DFT results

* GeSi5 (P2/c), +2% biaxial strain in the (001) plane: DFT-PBEsol strain energy E<sub>s</sub> 7.976 meV/atom, average of the two in-plane principal stresses (tension taken as positive) 3.051 GPa
* δ-Ni<sub>2</sub>Si, (100)-plane biaxial strain: -1.5%: PET-MAD-S 1.6 (machine-learned potential) volume per atom 10.4 Å^3/atom [observed: unstrained Ni2Si (Pnma): volume = 10.87 Å³/atom (diffraction)]
* Pd4Ag2ZnCd (P4/mmm): optB86b-vdW E<sub>form</sub> -0.27 eV per atom
* Cu6MgGe (P4/mmm): PET-OMat-S (machine-learned potential) volume per atom 13.0 Å^3/atom
* Zr<sub>4</sub>N<sub>3</sub> (C2/m): DFT-PBEsol E<sub>form</sub> -1.72 eV per atom
* Nb<sub>2</sub>MoTe<sub>6</sub> (C2/m), (100)-plane biaxial strain: +1%: r2SCAN+D3(BJ) volume per atom 27.0 Å^3/atom
* CdIn<sub>4</sub>Se<sub>7</sub> (C2/c): DFT-PBEsol volume per atom 29.8 Å^3/atom
* Mg<sub>2</sub>GeSiO<sub>6</sub> (Cc): DFT (LDA) CBM effective mass 0.43 m_e
* Ga<sub>2</sub>Hf<sub>2</sub>O<sub>7</sub> (C2/m): r2SCAN+rVV10 E<sub>form</sub> -2.83 eV per atom
* C<sub>6</sub>H<sub>8</sub>FNSe<sub>2</sub> (P4<sub>1</sub>): r2SCAN+D3(BJ) (remark: doubtful: the cell isn't fully relaxed) theoretical E<sub>g</sub> 3.02 eV
* CsCdCl2Br (P4/mmm): DFT-r2SCAN C33 59.76 GPa, C44 12.67 GPa, Poisson's ratio (Hill) 0.293, longitudinal wave speed c<sub>L</sub> in a polycrystal 3.595 km s⁻¹, transverse sound velocity v<sub>t</sub> of the polycrystalline aggregate 1.943 km s⁻¹, elastic Debye temperature θ<sub>D</sub> 206.1 K
* Kr (Im-3m): PBEsol+D3(BJ) energy relative to hcp 3.76 meV/atom
* MnFeGe (Pmmn): DFT-r2SCAN first-shell Mn bond distance (max.) 3.154 Å
* CsRbNa2SeS (Pm): HSEsol (remark: doubtful: the k-mesh, or the interpolation on it, may be too coarse) theoretical E<sub>g</sub> 2.96 eV
* KIBr (Cm): HISS (remark: doubtful) CBM effective mass 0.37 m_e
* LaSO (Cmce): PET-OMAD-S (machine-learned potential) volume per atom 19.2 Å^3/atom [observed: volume = 19.43 Å³/atom (diffraction)]